GGA-PBEsol run on Sr2ZrNbO6 in Pm, no. 6, on the lattice of Sr2ZrTiO6 (remark: without LO-TO splitting) finished: highest optical phonon frequency at Γ = 758 cm^-1
rev-vdW-DF2 run on KCuC2 in P4/mmm, no. 123 (remark: without LO-TO splitting) finished: highest optical phonon frequency at Γ = 1943 cm^-1; vs observed: KCuC2 (P42/mmc): highest zone-centre phonon 1959 cm⁻¹ (powder, Raman)